Calculated properties

Task: estimate the DFT (r2SCAN) result for Cd<sub>3</sub>Au<sub>4</sub>Zr<sub>2</sub> (C2/m).
Answer: mean distance from the Cd site to its first shell of neighbours 3.073 Å

Q: What does PBEsol+DMFT give for intermetallic Ti2Co4CuRh (No. 123)?
A: The calculated band gap is 0.00 eV.

Q: What does HSE06+D3 give for C<sub>10</sub>H<sub>14</sub>MgN<sub>4</sub>O<sub>8</sub> (P-1) ((001)-plane biaxial strain: +1.5%)?
A: The longest distance from H to its first shell of neighbours is 1.084 Å.

Task: estimate the MS2 result for cesium hexafluorostannate (Fm-3m).
Answer: calculated smallest direct gap 6.399 eV

Task: estimate the PBEsol+DMFT result for RuFeLaBaO<sub>6</sub> (I-4).
Answer: calculated band gap 0.51 eV

Q: What does rVV10 give for C6H8O2 (C2/c) (remark: without LO-TO splitting)?
A: The top optical phonon is 3109 cm-1.

Q: What does DFT (LDA) give for PbSnS2 (P4/mmm)?
A: The calculated band gap is 0.00 eV.
Experimentally, PbSnS2 (Pnma) has an optical gap of 1.05 eV.

Q: What does rVV10 give for C12H4N2Se2 (P-1) (remark: doubtful)?
A: The hole mass (harmonic mean over directions) is 3.054 m_e.

Task: estimate the HISS result for C<sub>5</sub>H<sub>5</sub>NTe<sub>3</sub> (P-1).
Answer: calculated smallest direct gap 1.111 eV and hole mass (harmonic mean over directions) 1.069 m_e

Q: What does hybrid DFT (HSE06) give for CrZrSb (Pnma) (ε = +1.6% along [010], all other strain components zero)?
A: The calculated band gap is 0.00 eV.

Q: What does BEEF-vdW give for SnCdPb<sub>2</sub>Te<sub>4</sub> (P-1) (remark: doubtful: it includes the strain energy of another functional's geometry)?
A: The energy of formation is -0.34 eV/atom.

Task: estimate the DFT (r2SCAN) result for Co6AlGa (P4/mmm) (+0.75% biaxial strain in the (110) plane).
Answer: net moment 1.19 μB/atom

Task: estimate the DFT (PBEsol) result for α-HgNa (P = 4 GPa).
Answer: lattice constant a 6.350 Å, lattice constant b 10.71 Å, lattice constant c 5.012 Å, density 8.717 g/cm³, mean distance to the nearest neighbour 3.065 Å and shortest distance from Na to its first shell of neighbours 3.070 Å
Measurements on HgNa (Cmcm) find a = 7.19, b = 10.79, c = 5.21 Å (diffraction, on the paper's own axes).

Q: What does DFT (r2SCAN) give for Nb<sub>2</sub>ZrSi<sub>2</sub>C<sub>5</sub> (P3m1) (P3m1-ordered, unlike-pair fraction 20%)?
A: The volume is 13.0 Å³/atom.

Q: What does MS-PBEl give for TiKCs<sub>2</sub>F<sub>6</sub> (Fm-3m) ((111)-plane biaxial strain: -2.25%)?
A: The spin polarisation near the Fermi level is 100 % and the largest spin moment on one atom is 0.919 μB.

Q: What does HISS give for Al<sub>4</sub>PdNi<sub>7</sub> (Pm)?
A: The volume is 11.5 Å³/atom.

Task: estimate the PET-OMat-S (machine-learned potential) result for Ni<sub>2</sub>Pt<sub>3</sub>Ir<sub>5</sub> (Cm) (Cm-ordered, unlike-pair fraction 50%).
Answer: energy relative to the Cm order with 52% unlike pairs 3.807 meV/atom

Q: What does PBEsol+DMFT give for CrMg<sub>3</sub>O<sub>6</sub> (R3)?
A: The largest lasting moment of a d shell in the paramagnet is 0.058 μB and the largest instantaneous moment of a d shell is 1.712 μB.

Task: estimate the PET-OMat-S (machine-learned potential) result for Li2HCl (R-3m) (+2% biaxial strain in the (0001) plane) (remark: without LO-TO splitting).
Answer: top optical phonon 768 cm-1

Task: estimate the MACE-MPA-0 (machine-learned potential) result for Al<sub>3</sub>InZn<sub>2</sub>O<sub>8</sub> (Cm).
Answer: volume 10.8 Å³/atom

Task: estimate the DFT (PBEsol) result for GaNb<sub>3</sub>C<sub>2</sub> (P6<sub>3</sub>/mmc) (remark: without LO-TO splitting).
Answer: top optical phonon 655 cm-1

Q: What does hybrid DFT (HSE06) give for AlLu<sub>4</sub>Mg<sub>3</sub> (P4/mmm) ((001)-plane biaxial strain: +2.4%)?
A: The volume is 25.6 Å³/atom.

Task: estimate the PET-MAD-S 1.6 (machine-learned potential) result for AlGa<sub>6</sub>N<sub>3</sub>As<sub>4</sub> (Imm2) (remark: without LO-TO splitting).
Answer: top optical phonon 518 cm-1

Q: What does MACE-MPA-0 (machine-learned potential) give for SnHf<sub>4</sub>BN<sub>4</sub> (I4/m)?
A: The shear modulus (Hill average) is 85.10 GPa, the Young's modulus (Hill average) is 217.6 GPa, the elastic constant C11 is 239.7 GPa, the elastic constant C12 is 82.12 GPa, the elastic constant C13 is 113.3 GPa and the elastic constant C33 is 453.8 GPa.